We ran MACE-MPA-0 (machine-learned potential) on Cd4STe3 in Pm (remark: without LO-TO splitting) and found that its highest zone-center phonon frequency is 219 cm⁻¹.

We ran GFN1-xTB (tight binding) on Al3Ga2InP6 in Cm (uniaxial strain ε = +0.8% along [001]) and found that its volume is 22.5 Å³ per atom.

When La3O8Re in Cmcm is calculated with DFT (PBEsol), the lattice constant a is 8.627 Å, the lattice constant b is 12.33 Å, the lattice constant c is 6.208 Å, the density is 7.351 g/cm³ and the mean distance to the nearest neighbour is 2.076 Å.

When InN3Sc2 in C2/m is calculated with revPBE (remark: doubtful: it includes the strain energy of another functional's geometry), the formation energy is -1.20 eV per atom.

We ran DFT-LDA on Al2AsP in R3m and found that its elastic constant C33 is 155.9 GPa, its elastic constant C44 is 38.54 GPa, its Poisson's ratio (Hill average) is 0.268, its Vickers hardness (empirical estimate) is 6.603 GPa, its longitudinal speed of sound in a polycrystal is 6.672 km/s and its transverse speed of sound in a polycrystal is 3.755 km/s.

When O6Sr2TiZr in P4/mmm is calculated with PET-OMat-S (machine-learned potential), the volume is 13.4 Å³ per atom.

We ran EAM (force field) on Co3Ta in R-3m (+2.4% equibiaxial strain in (0001), other strain components zero) and found that its energy relative to the unstrained cell is 22.33 meV/atom and its mean in-plane stress, positive in tension is 11.53 GPa.

When AgGaSeTe in Fmmm is calculated with DFT (PBE), the volume is 24.8 Å³ per atom.

We ran LAK on a freestanding sheet of bismuth triselenide (Bi2Se3) and found that its electron affinity is 4.93 eV.

When MgO2Pb in P4mm is calculated with DFT (PBE) (remark: doubtful), the hole mass (harmonic mean over directions) is 1.226 m_e.

We ran DFT (PBE) on GaInSb2 in Ima2 (remark: doubtful: it includes the strain energy of another functional's geometry) and found that its energy relative to the P-4m2 order is 2.779 meV/atom.

When Al3As4In in R3m is calculated with DFT (PBE), the lattice constant a is 4.131 Å, the lattice constant c is 40.54 Å, the density is 4.120 g/cm³, the mean distance to the nearest neighbour is 2.498 Å, the shortest distance from In to its first shell of neighbours is 2.600 Å and the longest distance from In to its first shell of neighbours is 2.669 Å.

When dilithium cuprate (Li2CuO2) in Imm2 is calculated with SevenNet-0 (machine-learned potential), the energy relative to the Immm order is 128.6 meV/atom.

We ran AM05 on BaCaO2 in R-3m and found that its density of states within about 0.2 eV of the Fermi level is 0.363 states/eV per atom and its mean Fermi velocity is 1.668 10⁵ m/s.

When Zr3S2Se4 in C2/m (on the lattice of Sn3S2Se4) is calculated with PBE+D3(BJ), the theoretical smallest direct gap is 0.959 eV.

We ran PBE+D3(BJ) on magnesium germanium nitride (MgGeN2) in P3m1 (remark: without LO-TO splitting) and found that its highest zone-center phonon frequency is 809 cm⁻¹.

When Tl3NSe3 in R3m is calculated with GLLB-SC, the theoretical band gap is 0.51 eV.

We ran PET-MAD-S 1.6+D3(BJ) (machine-learned potential) on Sn3S2Se4 in R3 (at 1 GPa) and found that its volume is 24.3 Å³ per atom.

When Pb4S3Se in R-3m is calculated with DFT (r2SCAN), the volume is 27.3 Å³ per atom.

We ran DFT (PBEsol) on Ge4LaLiZn4 in P4mm (uniaxial strain ε = -1.5% along [110]) and found that its volume is 18.7 Å³ per atom.

We ran DFT (r2SCAN) on silver tetrathiophosphate (Ag3PS4) in Pmn21 ((001)-plane biaxial strain: +3.6%) and found that its lattice constant a is 7.892 Å, its lattice constant b is 7.183 Å, its lattice constant c is 6.221 Å, its density is 4.547 g/cm³, its mean distance to the nearest neighbour is 2.249 Å and its shortest distance from P to its first shell of neighbours is 2.047 Å. As measured, Ag3PS4 (Pmn21) has a = 7.638, b = 6.853, c = 6.498 Å (single crystal, 296 K, single-crystal XRD, on the paper's own axes).

When Ge2Si3 in R3m ((0001)-plane biaxial strain: +2.4%) is calculated with Tersoff (force field), the energy relative to the unstrained cell is 14.74 meV/atom and the mean in-plane stress, positive in tension is 4.521 GPa.

When BMgNaO3 in C2/c is calculated with PBEsol+D3(BJ), the theoretical smallest direct gap is 3.829 eV.

When cubic lanthanum orthoferrite is calculated with r2SCAN+rVV10, the net magnetic moment is 0.81 μB per atom. In experiments on LaFeO3 (orthorhombic perovskite, Pnma), the saturation moment per atom is 0.0088 μB (single crystal, in a saturating field, weak ferromagnetic moment of canted antiferromagnet, bulk).

We ran PBE+D3(BJ) on NbPtS4 in P2/m and found that its lattice constant a is 5.427 Å, its lattice constant b is 3.493 Å, its lattice constant c is 5.946 Å, its density is 6.133 g/cm³, its mean distance to the nearest neighbour is 2.422 Å and its β of the conventional cell is 90.85 °.

When Ge7Ni8Si in Pm is calculated with SevenNet-0 (machine-learned potential), the bulk modulus is 136 GPa.

When gallium(III) arsenide (GaAs) (lattice fixed to that of GaP) is calculated with HSEsol, the theoretical band gap is 1.82 eV. Experiment gives unstrained GaAs (F-43m) a band gap of 1.35 eV (direct).

We ran DFT (r2SCAN) on AsGa2N in Cm ((001)-plane biaxial strain: -0.5%) and found that its longest distance from Ga to its first shell of neighbours is 2.384 Å and its strain normal to the (001) plane is 0.407 %.

When AsP in R3m is calculated with DFT-LDA (remark: doubtful: it relaxed to a cell whose proportions differ from the given one's by over 8%), the formation energy is 0.02 eV per atom.

We ran MACE-MPA-0 (machine-learned potential) on NNbTa in Cm and found that its shear modulus (Hill average) is 98.57 GPa, its Young's modulus (Hill average) is 264.4 GPa, its Poisson's ratio (Hill average) is 0.341, its longitudinal speed of sound in a polycrystal is 5.923 km/s, its transverse speed of sound in a polycrystal is 2.910 km/s and its elastic Debye temperature is 406.7 K.

When GaIn3Se2Te2 in P3m1 (uniaxial strain ε = -4.5% along [1-100]) is calculated with PET-OMAD-S+D3(BJ) (machine-learned potential), the lowest optical phonon at the zone centre (negative if imaginary) is 17.97 cm⁻¹.

When AlCu3Zn2 in P4/mmm is calculated with DFT (PBE), the formation energy is -0.13 eV per atom.